DFT results

With DFT-PBEsol, we obtain for bridgmanite (MgSiO3) in Pnma a density of 4.072 g/cm³, a mean distance to the nearest neighbour of 1.839 Å, a lattice constant a of 4.944 Å, a lattice constant b of 6.917 Å, a lattice constant c of 4.789 Å and a mean distance from the Si site to its 6 nearest neighbours of 1.800 Å. Measurements on MgSiO3 (Pnma) find a density of 4.11 g/cm³ (bridgmanite) and a = 4.929 Å (single crystal, single-crystal XRD, on the paper's own axes). With DFT (r2SCAN), we obtain for face-centered cubic gold a density of 18.61 g/cm³, a mean distance to the nearest neighbour of 2.918 Å, a lattice constant a of 4.127 Å and a mean distance from the Au site to its 12 nearest neighbours of 2.918 Å. In the lab, it shows a density of 19.32 g/cm³ (ccp, 293 K) and a = 4.08 Å (fcc). With DFT-PBEsol, we obtain for Ta2Ru2CN3 in C2/m a density of 12.40 g/cm³, a mean distance to the nearest neighbour of 2.060 Å, a lattice constant a of 11.43 Å, a lattice constant b of 2.989 Å, a lattice constant c of 5.131 Å and a β of the conventional cell of 109.2 °. With DFT-PBE, we obtain for Na3AsTe4 in P-421c a density of 4.355 g/cm³, a mean distance to the nearest neighbour of 2.855 Å, a lattice constant a of 7.931 Å, a lattice constant c of 7.933 Å and a mean distance from the Te site to its first shell of neighbours of 2.617 Å. Calculations on Cu3Ag2Au in Fmm2, orthorhombic with DFT-PBEsol yield a density of 10.91 g/cm³, a mean distance to the nearest neighbour of 2.466 Å, a lattice constant a of 5.169 Å, a lattice constant b of 9.930 Å, a lattice constant c of 7.159 Å and a mean distance from the Cu site to its 15 nearest neighbours of 3.031 Å. Calculations on Dy2Hf2O7 in Fd-3m (+0.5% uniaxial strain along [110]) with DFT-PBEsol yield a density of 9.348 g/cm³, a mean distance to the nearest neighbour of 2.109 Å, a shortest distance from O to its first shell of neighbours of 2.053 Å, a longest distance from O to its first shell of neighbours of 2.257 Å and a mean transverse strain of -0.128 %. With DFT-PBEsol, we obtain for ordered Zr0.25Ti0.75O2 in P1, triclinic a density of 4.941 g/cm³, a mean distance to the nearest neighbour of 1.920 Å, a lattice constant a of 4.878 Å, a lattice constant b of 4.950 Å, a lattice constant c of 5.120 Å and a mean distance from the Ti site to its 7 nearest neighbours of 2.042 Å. With DFT-PBE, we obtain for europium(II) carbonate in R3m, rhombohedral a density of 5.328 g/cm³, a mean distance to the nearest neighbour of 1.551 Å, a lattice constant a of 5.147 Å, a lattice constant c of 8.640 Å and a mean distance from the Eu site to its 9 nearest neighbours of 2.684 Å. With DFT (r2SCAN), we obtain for Hf2VC3 in C2/m a density of 10.93 g/cm³ and a mean distance to the nearest neighbour of 2.222 Å. Calculations on Al3Sb2As in P3m1 with DFT-PBE yield a density of 3.952 g/cm³, a mean distance to the nearest neighbour of 2.589 Å, a lattice constant a of 4.292 Å, a lattice constant c of 10.52 Å and a mean distance from the Sb site to its 4 nearest neighbours of 2.665 Å. Calculations on SiSeBr2 in C2/m, monoclinic with rVV10 yield a density of 4.101 g/cm³, a mean distance to the nearest neighbour of 2.377 Å, a lattice constant a of 14.89 Å, a lattice constant b of 3.350 Å, a lattice constant c of 9.645 Å and a β of the conventional cell of 116.1 °. Calculations on cadmium(II) chloride in Ibam, orthorhombic with PBE+D3(BJ) yield a density of 3.684 g/cm³, a mean distance to the nearest neighbour of 2.516 Å, a lattice constant a of 4.069 Å, a lattice constant b of 11.96 Å, a lattice constant c of 6.795 Å and a mean distance from the Cd site to its 4 nearest neighbours of 2.516 Å. In the lab, CdCl2 (R-3m) shows a density of 4.05 g/cm³ (given as relative density). With DFT-PBEsol, we obtain for SnZrBa2O6 in P4/mmm, tetragonal a density of 6.691 g/cm³, a mean distance to the nearest neighbour of 2.247 Å, a lattice constant a of 5.870 Å, a lattice constant c of 4.182 Å and a mean distance from the Ba site to its 4 nearest neighbours of 2.935 Å. With DFT (r2SCAN), we obtain for HfAl2MgO6 in P4/mmm, tetragonal a density of 6.235 g/cm³, a mean distance to the nearest neighbour of 1.944 Å, a lattice constant a of 3.589 Å, a lattice constant c of 7.294 Å and a mean distance from the Mg site to its 12 nearest neighbours of 2.649 Å. Calculations on 3C-aluminum nitride with DFT-PBE yield a density of 3.194 g/cm³, a mean distance to the nearest neighbour of 1.906 Å, a lattice constant a of 4.401 Å and a shortest distance from Al to another atom of 1.906 Å. Experimentally, it has a = 4.38 Å (zincblende, metastable polytype). Experimentally, AlN (point group 6mm, P63mc) has a density of 3.26 g/cm³. Calculations on LaAgO3 in R-3c (started as R3c) with DFT (r2SCAN) yield a density of 7.268 g/cm³, a mean distance to the nearest neighbour of 2.165 Å, a lattice constant a of 5.879 Å, a lattice constant c of 13.50 Å and a shortest distance from Ag to another atom of 2.112 Å. With DFT-PBE, we obtain for CoIrSi2 in Pmn21, orthorhombic a density of 9.708 g/cm³, a mean distance to the nearest neighbour of 2.338 Å, a lattice constant a of 3.083 Å, a lattice constant b of 5.465 Å, a lattice constant c of 6.240 Å and a mean distance from the Co site to its 10 nearest neighbours of 2.594 Å. With DFT-PBEsol, we obtain for ScGaN2 in P4/mmm a density of 5.657 g/cm³, a mean distance to the nearest neighbour of 2.182 Å, a lattice constant a of 3.086 Å, a lattice constant c of 4.399 Å and a mean distance from the Ga site to its 6 nearest neighbours of 2.188 Å. With DFT-PBEsol, we obtain for Pb2SSe in P-4m2 a density of 5.905 g/cm³, a mean distance to the nearest neighbour of 2.859 Å, a lattice constant a of 4.722 Å, a lattice constant c of 6.626 Å and a mean distance from the Pb site to its 4 nearest neighbours of 2.885 Å. Calculations on CdSnSeTe in R3m, rhombohedral with DFT-PBEsol yield a density of 6.827 g/cm³, a mean distance to the nearest neighbour of 2.927 Å, a lattice constant a of 4.250 Å, a lattice constant c of 20.41 Å and a mean distance from the Cd site to its 6 nearest neighbours of 2.934 Å. Calculations on Bi2LiAgO6 in R3, rhombohedral with DFT-PBEsol yield a density of 8.105 g/cm³, a mean distance to the nearest neighbour of 2.123 Å, a lattice constant a of 5.575 Å, a lattice constant c of 14.36 Å and a mean distance from the Ag site to its 6 nearest neighbours of 2.467 Å. With DFT-PBEsol, we obtain for HfSiZr2O8 in I-42m a density of 6.784 g/cm³, a mean distance to the nearest neighbour of 1.888 Å, a lattice constant a of 4.938 Å, a lattice constant c of 10.38 Å and a mean distance from the Si site to its 4 nearest neighbours of 1.680 Å. With DFT (r2SCAN), we obtain for TaAlSe4 in I41md, tetragonal a density of 6.230 g/cm³, a mean distance to the nearest neighbour of 2.502 Å, a lattice constant a of 8.645 Å, a lattice constant c of 7.473 Å and a mean distance from the Se site to its 3 nearest neighbours of 2.558 Å. Calculations on ordered AlP0.6As0.4 in I-4m2, tetragonal with DFT-PBE yield a density of 2.865 g/cm³, a mean distance to the nearest neighbour of 2.417 Å, a lattice constant a of 3.959 Å, a lattice constant c of 27.94 Å and a mean distance from the Al site to its 4 nearest neighbours of 2.423 Å.